formula, space group, system, measured, method, remark, cell volume per atom [Å^3/atom]
HfGeN2O, I4mm, -, -, PET-OMat-S (machine-learned potential), -, 15.5
rock-salt stannous telluride, -, -, volume 31.55 Å³/atom (diffraction), PET-OMat-S (machine-learned potential), -, 32.8
Ti₂GaC MAX phase, P6₃/mmc, -, -, DFT-PBEsol, -, 13.3
TiMnV₄Mo₂, Pmmn, 2 + 2 superlattice, -, DFT-r2SCAN, -, 13.9
ZnCdSb2P2, Pm, 1 + 1 superlattice, -, DFT-HSE06, -, 22.0
CdHgZn4Se2Te4, C222, 1 + 1 superlattice, -, PET-OMat-S (machine-learned potential), -, 26.6
MgZnO₂, P3m1, 1 + 1 superlattice, -, r²SCAN+rVV10, -, 11.7
TaCo4Cu, F-43m, -, -, DFT-r2SCAN, -, 12.1
Ta3Nb3Zn2, R32, 1 + 1 superlattice, -, SevenNet-0 (machine-learned potential), -, 17.3
SnPbSb₂O₄ICl, Amm2, 1 + 1 superlattice, -, DFT-PBEsol, doubtful: it relaxed to a cell whose proportions differ from the given one's by over 8%, 19.9
La₂CuAuIn₂Ga₄, Pmm2, 2 + 2 superlattice, -, DFT-PBEsol, -, 20.8
manganese monoselenide (MnSe), P6₃/mmc, -, MnSe (P63mc): volume 24.70 Å³/atom (diffraction), DFT-PBEsol, not the ground state, 17.3